Calculated properties

## Ni2Mg3Tb2 in Cmmm
r²SCAN results
volume per atom: 21.4 Å^3/atom
experiment: volume = 22.04 Å³/atom (295 K, diffraction)

## InScLa2O6 in R3
r²SCAN results
volume per atom: 13.8 Å^3/atom